Calculated properties

- MgLi₂P (Pnma): revPBE calculated band gap 0.00 eV
- A-type Y2O3 (P-3m1): DFT (PBE) calculated smallest direct gap 4.406 eV; vs experiment: Y2O3 (Ia-3): band gap 5.7 eV
- rock-salt germanium(II) sulfide (Fm-3m): DFT (PBE) volume 20.1 Å³/atom; vs experiment: GeS (Pnma): volume 20.48 Å³/atom (diffraction)
- PtIrSi₂ (Pmn2₁), (001)-plane biaxial strain: +2%: DFT (PBEsol) lattice constant a 3.614 Å, lattice constant b 5.536 Å, lattice constant c 5.927 Å, density 12.42 g/cm³, mean distance to the nearest neighbour 2.412 Å, shortest distance from Pt to its first shell of neighbours 2.412 Å
- InGa₂AsSb₂ (P3m1), [0001], [1-100] shear strain component = +1.5%: DFT (PBEsol) density of states within about 0.2 eV of the Fermi level 0.075 states/eV per atom, energy relative to the unstrained cell 0.504 meV/atom, shear stress 0.379 GPa
- GaAl₃N₄ (P-43m), (001) in-plane biaxial strain of +1.6%, no out-of-plane cell relaxation: DFT (PBEsol) mean electron effective mass 0.40 m_e
- 1T-titanium(IV) selenide, (0001)-plane biaxial strain: -2.4%: r²SCAN+rVV10 lowest optical phonon at the zone centre (negative if imaginary) 144.7 cm⁻¹
- KMgSb (P4/nmm), -3% biaxial strain in the (001) plane: DFT-LDA energy relative to the unstrained cell 10.56 meV/atom, mean in-plane stress, positive in tension -1.968 GPa